[GGA-PBE] geikielite (magnesium titanate): average volume per atom = 10.5 Å³ per atom; vs observed: volume 10.26 Å³/atom (diffraction)
[GGA-PBE] TiNb (Pm-3m): formation energy from the elements = 0.08 eV atom⁻¹
[HSE] HgCdSe2 (P3m1): calculated lowest direct bandgap = 0.194 eV
[rSCAN] molybdenum diphosphide (Cmc21), shear strain of +3% between the [100] and [010] directions: DOS near E_F (about ±0.2 eV) = 0.160 states/eV per atom, total energy per atom referenced to zero strain = 5.265 meV atom⁻¹, shear stress component = 3.824 GPa
[GGA-PBE] Ga2Al2N3P (Cm), +2.4% [010] uniaxial strain: d_max from Ga to its first coordination shell = 2.234 Å, average transverse strain = -0.600 %
[PET-OMat-S (machine-learned potential)] InGaAsP (Pmm2): G_H = 33.53 GPa, polycrystalline Young's modulus (Hill) = 84.58 GPa
[PET-OMat-S (machine-learned potential)] NbAs (P-6m2): average volume per atom = 17.8 Å³ per atom; vs observed: NbAs (I41md): volume 17.39 Å³/atom (diffraction)
[GGA-PBEsol] BaCaSn2O6 (P4/mmm): electron effective mass m* = 0.20 m0
[GGA-PBE] CrTiCN (Pmmm), shear strain of +4.5% between the [010] and [001] directions: net spin moment = 0.00 μ_B/atom
[HSE] GeBi2STe3, ultrathin sheet, +4.5% in-plane uniaxial strain perpendicular to the shortest lattice vector, other dimensions fixed (remark: doubtful: the step to a band edge, which was taken from another method's bands, may not hold here): electron affinity χ = 5.38 eV
[revTPSS] Mo4SSe5Te2 (Pm) (remark: doubtful: it includes the strain energy of another functional's geometry): formation energy from the elements = -0.60 eV atom⁻¹
[AM05] M'-type lutetium tantalate, +1.5% [010] uniaxial strain: calculated band gap = 4.06 eV
[GGA-PBEsol] ZrNCl, sheet, +0.75% uniaxial strain in its plane, at right angles to a shortest lattice vector: IP = 6.67 eV
[GGA-PBE] cesium lithium chromate (F-43m), +3% biaxial strain parallel to (111), zero out-of-plane strain: electron effective mass m* = 3.70 m0
[GGA-PBE] In2AlGaAs4 (Pm), +2.25% biaxial strain in the (010) plane, other dimensions held: mean NN distance = 2.568 Å, minimum distance from In to its nearest neighbors = 2.669 Å, d_max from In to its first coordination shell = 2.720 Å
[GGA-PBE] Ge2Sb2S5 (P-3m1): directionally averaged hole effective mass (harmonic mean) = 0.361 m0
[GGA-PBEsol] spinel nickel chromite (Fd-3m), -1.5% [001] uniaxial strain: average volume per atom = 9.9 Å³ per atom; vs observed: unstrained NiCr2O4 (Fd-3m): volume 10.24 Å³/atom (302 K, diffraction)
[MACE-MPA-0 (machine-learned potential)] MgMn6Ga6 (P6/mmm): bulk modulus K = 80 GPa
[rev-vdW-DF2] Cu3GeO4 (Cm): formation energy from the elements = -0.71 eV atom⁻¹
[GFN1-xTB (tight binding)] molybdenum sulfide selenide (P-3m1), +1.6% biaxial strain parallel to (0001), zero out-of-plane strain (remark: doubtful: it relaxed to a cell whose proportions differ from the given one's by over 8%): directionally averaged hole effective mass (harmonic mean) = 1.336 m0, total energy per atom referenced to zero strain = 5.126 meV atom⁻¹, mean biaxial stress (tension positive) = 2.613 GPa
[PBE+D3(BJ)] cubic strontium fluoride, +1.6% biaxial strain parallel to (110), zero out-of-plane strain (remark: doubtful): directionally averaged hole effective mass (harmonic mean) = 2.198 m0
[GW (G₀W₀@PBEsol)] 2H-silicon carbide, -0.75% (10-10) biaxial strain: calculated band gap = 3.12 eV; vs observed: unstrained SiC (2H, P63mc): band gap 3.2 eV
[AM05] Cd2SeTe (R3m): average volume per atom = 31.7 Å³ per atom
[PET-MAD-S 1.6 (machine-learned potential)] Mg3NF3 (Pm-3m): formation energy from the elements = -2.83 eV atom⁻¹